DFT results

HSE06 predicts that C₂Hf₃N₂Ti in Pmm2, no. 25 has a calculated energy band gap of 0.0 eV.
PBEsol gives AsB₆N₅ in P31m, no. 157 an ε(0) of 8.
PBEsol gives barium zinc germanide (BaZnGe) in P6̄m2, no. 187 a formation energy per atom of -0.5 eV/atom.
TM gives Bi₂KMg₄Sb in P4/mmm, no. 123 (under uniaxial strain of +2.4% in the [001] direction) a calculated energy band gap of 0.6 eV.
r2SCAN predicts that PtS₄Se₂Sn₂ in C2/m, no. 12 (remark: doubtful: it includes the strain energy of another functional's geometry) has a formation energy per atom of -0.5 eV/atom.
PET-MAD-S 1.6 (machine-learned potential) predicts that cesium potassium gallium iodide (Cs₃KGaI₅) in P1, no. 1 has a V/N of 52 Å^3/atom.
LDA predicts that As₄NbO₄Ta₃ in P1, no. 1 (remark: doubtful: it includes the strain energy of another functional's geometry) has a formation energy per atom of -1.5 eV/atom.
HLE16 gives intermetallic CsK₂Bi in Fm3̄m, no. 225 a calculated energy band gap of 1.2 eV.
Hartree-Fock gives Cd₂Sb₂O₇ (cadmium pyroantimonate) in C2/m, no. 12 a calculated energy band gap of 11.7 eV.
TASK predicts that AgCuF6 in R-3 has a net magnetic moment μ of 0.0 Bohr magnetons per atom.
MACE-MPA-0 (machine-learned potential) predicts that Cl₄I₂Rb₂Te in I4/m, no. 87 has a V/N of 39 Å^3/atom.
LDA predicts that ZnCuSi in F-43m has a frequency of the lowest Γ-point optical mode (negative values denote imaginary frequencies) of 142.6 cm^-1.
HSE06 gives intermetallic Mo₂Ru in I4/mmm, no. 139 (constrained to the Ta₂Ru lattice) a calculated energy band gap of 0.0 eV.
r2SCAN predicts that lithium gallium vanadium oxide (Li₂GaVO₄) in I4̄, no. 82 has a net magnetic moment μ of 0.2 Bohr magnetons per atom.
When unstrained CeO2 (fluorite, Fm-3m) is measured, the highest zone-centre phonon is 465 cm⁻¹. optPBE-vdW predicts that ceria (cerium(IV) oxide) ((111)-plane biaxial strain: +0.5%) (remark: without LO-TO splitting) has a highest-frequency Γ mode without LO–TO splitting of 417 cm^-1.
PBEsol predicts that chalcopyrite AlGaN₂ has a total-energy difference E − E_P4̄m2 of -1.52 meV/atom.
optPBE-vdW gives V4SiTe8 in F-43m a formation energy per atom of -0.3 eV/atom.
r2SCAN gives Br₄I₂K₂Te in I4/m, no. 87 ((001)-plane biaxial strain: -3%) a calculated energy band gap of 2.0 eV.
LDA gives scandium ruthenium germanide (ScRuGe) in P6̄2m, no. 189 a calculated energy band gap of 0.0 eV.
r2SCAN gives intermetallic SrPtCuZn in R3m, no. 160 (under uniaxial strain of +0.8% in the [11̄00] direction) a density of states N(E) averaged over approximately E_F ± 0.2 eV of 0.357 states/eV per atom, a mean magnitude of the group velocity on the Fermi surface of 6.600 10⁵ m/s, an E_strained − E_unstrained of 0.456 meV/atom and a uniaxial normal stress (compression negative) of 0.830 GPa.
PBEsol predicts that MnNiAl in P4/nmm has a calculated density of 6.915 g/cm3, a nearest-neighbor distance averaged over all atoms of 2.376 Å, a length of lattice vector a of 2.777 Å, a cell parameter along the c axis of 8.758 Å and a Ni-site bond length averaged over the 8 nearest neighbours of 2.442 Å.
When unstrained BeSe (zincblende, F-43m) is measured, the smallest direct gap is 5.5 eV (direct gap at zone centre). HSE06 gives zinc-blende BeSe in F-43m (+1.6% biaxial strain in the (110) plane, other dimensions held) a calculated smallest direct gap of 5.041 eV.
PBEsol+SOC predicts that intermetallic VRhCo₄ in F4̄3m, no. 216 (remark: doubtful) has a density of states N(E) averaged over approximately E_F ± 0.2 eV of 1.558 states/eV per atom, a largest on-site spin moment of 1.525 μ_B and a maximum absolute local orbital moment of 0.074 μ_B.
SevenNet-l3i5+D3(BJ) (machine-learned potential) predicts that Br₂LiO₄Sb₃ in Amm2, no. 38 (remark: without LO-TO splitting) has a highest-frequency Γ mode without LO–TO splitting of 529 cm^-1.
PET-MAD-S 1.6+D3(BJ) (machine-learned potential) predicts that beryllium cadmium mercury telluride (BeCd₂Hg₃Te₆) in P3m1, no. 156 has a frequency of the lowest Γ-point optical mode (negative values denote imaginary frequencies) of 11.33 cm^-1, an average lattice thermal conductivity at 300 K of 0.905 W m⁻¹ K⁻¹, a κ_L (⊥ c, 300 K) of 0.926 W m⁻¹ K⁻¹, a κ_L,c(300 K) of 0.862 W m⁻¹ K⁻¹ and an average lattice thermal conductivity of the isotopically pure crystal at 300 K of 0.909 W m⁻¹ K⁻¹.
r2SCAN gives intermetallic PtAg₃ in Pm3̄m, no. 221 (+2% (111) biaxial strain, out-of-plane dimension fixed) a frequency of the lowest Γ-point optical mode (negative values denote imaginary frequencies) of 98.70 cm^-1.
PBEsol gives In5GaP5Sb in Pmm2 a compression modulus of 63 GPa.
SevenNet-l3i5 (machine-learned potential) predicts that Mg4ScAg3 in Im-3m has a G_VRH of 17.19 GPa, a Hill-averaged Young's modulus of 46.99 GPa, an ω_max(Γ) of the simulation cell of 252.0 cm^-1, a Poisson's ratio ν_H in the Hill approximation of 0.367, a speed of sound (longitudinal, polycrystalline) of 4.040 km/s and a transverse elastic wave velocity in the polycrystal of 1.852 km/s.
LDA predicts that intermetallic Mg₃Ta₂NbPt₆ in Cmmm, no. 65 has a density of states N(E) averaged over approximately E_F ± 0.4 eV of 0.393 states/eV per atom and a mixing enthalpy with respect to P4/mmm MgTaPt₂ and P4/mmm MgNbPt₂ of -1.554 meV/atom.
DD-RSH-CAM+SOC gives cadmium mercury oxide (CdHgO₂) in P6₃/mmc, no. 194 a calculated smallest direct gap of 2.940 eV.
r2SCAN gives InGa3NAs3 in Pm (+1% biaxial strain in the (010) plane) a density of states N(E) averaged over approximately E_F ± 0.2 eV of 0.037 states/eV per atom, an E_strained − E_unstrained of 2.328 meV/atom and a mean in-plane normal stress in the tension-positive convention of 1.763 GPa.
r2SCAN predicts that Ta4Re in R-3m has a frequency of the lowest Γ-point optical mode (negative values denote imaginary frequencies) of 141.2 cm^-1.